HSE predicts that CsScGeBr6 (P312) (at 4 GPa) has a theoretical direct gap E_g,dir of 3.289 eV.
HSE03 gives Zn8Al (I4/mmm) a volume per atom of 15 A^3/atom.
GGA-PBEsol gives La2Ca3 (R-3m) a compression modulus of 22 GPa.
rVV10 gives C2F6O3 (P-1) a volume per atom of 12 A^3/atom. Experiment gives it a volume of 12.73 Å³/atom (diffraction).
DFT-LDA gives BaLi4Sb2 (R-3m) a theoretical direct gap E_g,dir of 1.058 eV.
HSE gives BaSbO3 (R-3) a D_calc of 6.721 g/cm3, an average nearest-neighbour interatomic distance of 2.189 Å, a unit cell dimension a of 5.997 Å, a c lattice constant of 14.62 Å and an average nearest-neighbor distance at the 6-coordinate Sb site of 2.125 Å.
GGA-PBEsol predicts that Zn3Be3S5Se (P3m1) (-1% isotropic strain within the (0001) plane) has a ΔE vs. the undeformed cell of 1.849 meV atom⁻¹ and a mean in-plane normal stress in the tension-positive convention of -1.752 GPa.
AM05 predicts that ScGe2 (Cmcm) (+2% biaxial strain in the (001) plane) has a density of electronic states g(E) within roughly 0.2 eV on either side of the Fermi level of 0.436 states/eV per atom.
optB88-vdW predicts that AuPSe4 (P-1) has a theoretical energy band gap of 0.7 eV.
GGA-PBEsol predicts that Al3FeMn5 (Fmm2) has a longitudinal wave velocity of the polycrystalline aggregate of 7.749 km/s, a polycrystalline transverse sound velocity of 4.504 km/s and an elastic-constant Debye temperature T_D of 666.0 K.
r²SCAN gives Ni4LaSi (Cmmm) an electrical resistivity at 300 K of 26 μΩ·cm.
HSE gives CaN6 (Fddd) a theoretical energy band gap of 4.8 eV.